{"compound": "CdPbGeO4", "space_group": "Pmc21", "method": "LAK", "computed band-gap energy [eV]": 0.00}
{"compound": "LiTiRhPb", "space_group": "F-43m", "system": "at 10 GPa", "method": "PET-OMAD-S (machine-learned potential)", "cell volume per atom [Å³ per atom]": 14.7}
{"compound": "Ti2Rh4Ni2B", "space_group": "I4/mmm", "method": "r2SCAN+rVV10", "cell volume per atom [Å³ per atom]": 12.5}
{"compound": "ZrFe4Au", "space_group": "F-43m", "method": "r2SCAN+rVV10", "N(E) within ~0.2 eV of E_F [states/eV per atom]": 0.432, "spin polarization around the Fermi energy [%]": -18.77, "maximum site-projected spin moment [Bohr magnetons]": 2.636}
{"compound": "Ta2Li", "space_group": "P21/m", "method": "CHGNet 0.3.0 (machine-learned potential)", "remark": "doubtful: it relaxed to a cell whose proportions differ from the given one's by over 8%", "cell volume per atom [Å³ per atom]": 17.7}
{"compound": "Hg3Cd3SeTe5", "space_group": "P3m1", "method": "PBEsol+D3", "cell volume per atom [Å³ per atom]": 31.7}
{"compound": "Rb4AuCl3", "space_group": "Cmmm", "system": "on the lattice of Rb4AuBr3", "method": "r²SCAN", "lowest Γ-point phonon frequency excluding acoustic modes (imaginary reported as negative) [cm-1]": 33.16, "average electronic part of the relative permittivity": 2.427, "static refractive index n(0) averaged over directions": 1.558}
{"compound": "AgPdAl2", "space_group": "Fm-3m", "method": "HSE06", "remark": "doubtful", "avg. Fermi velocity v_F [10⁵ m/s]": 15.48}
{"compound": "YScZnIn", "space_group": "F-43m", "method": "SevenNet-l3i5 (machine-learned potential)", "lowest Γ-point phonon frequency excluding acoustic modes (imaginary reported as negative) [cm-1]": 65.66}
{"compound": "BaLaCuO4", "space_group": "I4mm", "method": "HSE06", "remark": "doubtful: it relaxed to a cell whose proportions differ from the given one's by over 8%", "cell volume per atom [Å³ per atom]": 14.1}
{"compound": "ilmenite-type SnTiO3", "method": "r²SCAN", "density [g/cm3]": 4.478, "lattice parameter along the a axis [Å]": 5.084, "unit-cell edge length c [Å]": 21.33, "average Sn-site bond length (6 nearest neighbors) [Å]": 2.801, "lab value": "a = 5.075 Å (powder X-ray diffraction)"}
{"compound": "Hf2NbCN2", "space_group": "I4/mmm", "method": "PET-OMAD-S (machine-learned potential)", "remark": "without LO-TO splitting", "maximum zone-center phonon frequency (no LO-TO splitting) [cm-1]": 656}
{"compound": "Hf3As4", "space_group": "I-43d", "method": "PBEsol", "cell volume per atom [Å³ per atom]": 18.5}
{"compound": "YAgTe2", "space_group": "P-421m", "method": "evGW0@r2SCAN", "computed band-gap energy [eV]": 1.67}
{"compound": "rutile-type SiO2", "system": "-2% uniaxial strain along [100]", "method": "PBEsol", "cell volume per atom [Å³ per atom]": 7.8, "lab value": "unstrained SiO2 (P42/mnm): volume = 7.76 Å³/atom (diffraction)"}
{"compound": "RbLi2Sb", "space_group": "R3m", "method": "PET-OMat-S (machine-learned potential)", "lowest Γ-point phonon frequency excluding acoustic modes (imaginary reported as negative) [cm-1]": 36.40, "average κ_L at 300 K [W m-1 K-1]": 1.072, "κ_L perpendicular to c at 300 K [W m-1 K-1]": 1.295, "c-axis lattice thermal conductivity at 300 K [W m-1 K-1]": 0.626, "κ_l,avg (300 K, no isotope scattering) [W m-1 K-1]": 1.082}
{"compound": "Hf2ZrTiS8", "space_group": "Pm", "method": "vdW-DF", "computed band-gap energy [eV]": 0.66}
{"compound": "ZrTiNi6", "space_group": "Cmmm", "method": "HISS", "N(E) within ~0.2 eV of E_F [states/eV per atom]": 0.304}
{"compound": "VCuAu2", "space_group": "I-4m2", "method": "r²SCAN", "remark": "not the ground state", "N(E) within ~0.2 eV of E_F [states/eV per atom]": 0.816, "avg. Fermi velocity v_F [10⁵ m/s]": 2.527, "spin polarization around the Fermi energy [%]": 52.86, "maximum site-projected spin moment [Bohr magnetons]": 2.317}
{"compound": "HfZrC", "space_group": "P3m1", "method": "GAM", "N(E) within ~0.2 eV of E_F [states/eV per atom]": 0.643, "avg. Fermi velocity v_F [10⁵ m/s]": 3.203, "G_VRH [GPa]": 61.51, "Hill-averaged Young's modulus [GPa]": 160.6, "C11 [GPa]": 303.7, "C12 [GPa]": 62.66}
{"compound": "Ba2RuGaO6", "space_group": "Fm-3m", "method": "r²SCAN", "remark": "not the ground state", "electron effective mass [m_0]": 1.16}
{"compound": "RhBiSe", "space_group": "P213", "method": "PBEsol", "computed band-gap energy [eV]": 0.25}
{"compound": "YSeO3F", "space_group": "P21/m", "system": "+1.5% uniaxial strain along [100]", "method": "r2SCAN+D3(BJ)-ATM", "cell volume per atom [Å³ per atom]": 16.7}
{"compound": "IrTaO4", "space_group": "I41md", "method": "PBEsol", "lowest Γ-point phonon frequency excluding acoustic modes (imaginary reported as negative) [cm-1]": 118.8}